Calculated properties

stannite SnZnCu2S4; DFT (PBEsol); second-order elastic constant C44 42.10 GPa; Poisson's ratio (Hill) 0.330; polycrystalline longitudinal sound velocity 5.058 km s⁻¹; isotropic aggregate VS 2.546 km s⁻¹; ΘD (elastic) 316.1 K; vs observed: SnZnCu2S4 (I-4): Debye temperature 294 K (polycrystal, calorimetric, relaxation calorimetry)
K3Nb2BiO9 (P-3m1); MACE-MPA-0 (machine-learned potential); second-order elastic constant C44 104.2 GPa; Poisson's ratio (Hill) 0.226; polycrystalline longitudinal sound velocity 6.944 km s⁻¹; isotropic aggregate VS 4.130 km s⁻¹; ΘD (elastic) 564.2 K
Cu2CdSiSe4 (I-42m, no. 121); MACE-MPA-0 (machine-learned potential); second-order elastic constant C44 28.26 GPa; Poisson's ratio (Hill) 0.339; polycrystalline longitudinal sound velocity 4.045 km s⁻¹; isotropic aggregate VS 1.998 km s⁻¹; ΘD (elastic) 234.1 K
NaCsPH (P3m1, no. 156); MACE-MPA-0 (machine-learned potential); second-order elastic constant C44 8.11 GPa; Poisson's ratio (Hill) 0.235; polycrystalline longitudinal sound velocity 3.218 km s⁻¹; isotropic aggregate VS 1.894 km s⁻¹; ΘD (elastic) 206.8 K
ordered Ge0.5Sn0.5Pb2C2 (I-4, no. 82); DFT (PBEsol); second-order elastic constant C44 66.67 GPa; largest normal-mode wavenumber at the simulation cell's Brillouin-zone center 546.8 cm⁻¹; Poisson's ratio (Hill) 0.249; polycrystalline longitudinal sound velocity 4.130 km s⁻¹; isotropic aggregate VS 2.386 km s⁻¹; ΘD (elastic) 291.0 K
CdAg2SnTe4 (I-42m); DFT (PBEsol); second-order elastic constant C44 19.19 GPa; Poisson's ratio (Hill) 0.363; polycrystalline longitudinal sound velocity 3.213 km s⁻¹; isotropic aggregate VS 1.488 km s⁻¹; ΘD (elastic) 155.8 K
magnesium bismuth sulfide Mg2BiS (R-3m, no. 166); SevenNet-l3i5 (machine-learned potential); second-order elastic constant C44 13.49 GPa; Poisson's ratio (Hill) 0.350; polycrystalline longitudinal sound velocity 3.808 km s⁻¹; isotropic aggregate VS 1.829 km s⁻¹; ΘD (elastic) 216.1 K
CoBaSiO6 (P312, no. 149); SevenNet-l3i5 (machine-learned potential) (remark: not the ground state); second-order elastic constant C44 26.22 GPa; Poisson's ratio (Hill) 0.354; polycrystalline longitudinal sound velocity 5.185 km s⁻¹; isotropic aggregate VS 2.463 km s⁻¹; ΘD (elastic) 347.1 K
Au-In compound Au5In (P-62m, no. 189); PET-MAD-S 1.6 (machine-learned potential); second-order elastic constant C44 19.64 GPa; Poisson's ratio (Hill) 0.417; polycrystalline longitudinal sound velocity 2.836 km s⁻¹; isotropic aggregate VS 1.071 km s⁻¹; ΘD (elastic) 137.1 K
ordered BaZr0.5Ti0.5N2 (P4mm, no. 99); MACE-MPA-0 (machine-learned potential); second-order elastic constant C44 32.94 GPa; Poisson's ratio (Hill) 0.326; polycrystalline longitudinal sound velocity 5.191 km s⁻¹; isotropic aggregate VS 2.637 km s⁻¹; ΘD (elastic) 338.2 K
Pt-Ag-Cu compound Pt3Ag2Cu (P-3m1, no. 164); EAM (force field); second-order elastic constant C44 41.04 GPa; Poisson's ratio (Hill) 0.367; polycrystalline longitudinal sound velocity 3.941 km s⁻¹; isotropic aggregate VS 1.808 km s⁻¹; ΘD (elastic) 248.2 K
In2Al3As4Bi (R3m, no. 160); DFT (PBEsol); second-order elastic constant C44 24.68 GPa; Poisson's ratio (Hill) 0.293; polycrystalline longitudinal sound velocity 4.298 km s⁻¹; isotropic aggregate VS 2.325 km s⁻¹; ΘD (elastic) 258.7 K
ilmenite-type MgGeO3 (R-3); DFT (PBEsol); second-order elastic constant C44 85.63 GPa; Poisson's ratio (Hill) 0.264; polycrystalline longitudinal sound velocity 7.947 km s⁻¹; isotropic aggregate VS 4.502 km s⁻¹; ΘD (elastic) 697.0 K; vs observed: longitudinal speed of sound 7.97 km/s (ilmenite structure, polycrystal), transverse speed of sound 4.21 km/s (ilmenite structure, polycrystal)
Rb2AsCl5 (I4mm, no. 107); PET-MAD-S 1.6 (machine-learned potential); second-order elastic constant C44 9.10 GPa; Poisson's ratio (Hill) 0.233; polycrystalline longitudinal sound velocity 3.091 km s⁻¹; isotropic aggregate VS 1.824 km s⁻¹; ΘD (elastic) 191.2 K
Ni-Zn-Al compound Ni3Zn3Al (R-3m, no. 166); PET-OMat-S (machine-learned potential); second-order elastic constant C44 36.25 GPa; Poisson's ratio (Hill) 0.353; polycrystalline longitudinal sound velocity 5.085 km s⁻¹; isotropic aggregate VS 2.421 km s⁻¹; ΘD (elastic) 341.7 K
ZnSc2SnN4 (I-4); MACE-MPA-0+D3(BJ) (machine-learned potential); second-order elastic constant C44 53.31 GPa; Poisson's ratio (Hill) 0.366; polycrystalline longitudinal sound velocity 6.025 km s⁻¹; isotropic aggregate VS 2.769 km s⁻¹; ΘD (elastic) 385.9 K
Mn-Mo-Ru compound Mn3MoRu2 (P4/mmm, no. 123); PET-OMat-S (machine-learned potential); second-order elastic constant C44 109.0 GPa; Poisson's ratio (Hill) 0.320; polycrystalline longitudinal sound velocity 5.478 km s⁻¹; isotropic aggregate VS 2.818 km s⁻¹; ΘD (elastic) 393.6 K
Al3P2Bi (P-4m2); PET-MAD-S 1.6 (machine-learned potential); second-order elastic constant C44 48.51 GPa; Poisson's ratio (Hill) 0.264; polycrystalline longitudinal sound velocity 5.345 km s⁻¹; isotropic aggregate VS 3.026 km s⁻¹; ΘD (elastic) 347.6 K
magnesium scandium hafnium oxide MgSc2HfO6 (R-3, no. 148); PET-OMAD-S (machine-learned potential); second-order elastic constant C44 47.70 GPa; Poisson's ratio (Hill) 0.247; polycrystalline longitudinal sound velocity 6.420 km s⁻¹; isotropic aggregate VS 3.723 km s⁻¹; ΘD (elastic) 537.7 K
Al2S2Se (I41md, no. 109); PET-MAD-S 1.6 (machine-learned potential); second-order elastic constant C44 23.50 GPa; Poisson's ratio (Hill) 0.212; polycrystalline longitudinal sound velocity 4.815 km s⁻¹; isotropic aggregate VS 2.909 km s⁻¹; ΘD (elastic) 329.3 K
ScAuIn (F-43m); DFT-LDA; second-order elastic constant C44 20.51 GPa; Poisson's ratio (Hill) 0.403; polycrystalline longitudinal sound velocity 3.855 km s⁻¹; isotropic aggregate VS 1.552 km s⁻¹; ΘD (elastic) 187.6 K
ordered Ga2Sb0.5P0.5Bi (I-4, no. 82); MACE-MPA-0 (machine-learned potential); second-order elastic constant C44 32.41 GPa; Poisson's ratio (Hill) 0.301; polycrystalline longitudinal sound velocity 3.630 km s⁻¹; isotropic aggregate VS 1.937 km s⁻¹; ΘD (elastic) 211.0 K
titanium niobium carbide TiNb2C2 (R-3m, no. 166); MACE-MPA-0 (machine-learned potential); second-order elastic constant C44 78.16 GPa; Poisson's ratio (Hill) 0.319; polycrystalline longitudinal sound velocity 7.815 km s⁻¹; isotropic aggregate VS 4.029 km s⁻¹; ΘD (elastic) 579.5 K
lutetium rhodium fluoride LuRhF6 (R-3, no. 148); PET-MAD-S 1.6+D3(BJ) (machine-learned potential); second-order elastic constant C44 43.27 GPa; Poisson's ratio (Hill) 0.138; polycrystalline longitudinal sound velocity 3.062 km s⁻¹; isotropic aggregate VS 1.984 km s⁻¹; ΘD (elastic) 270.1 K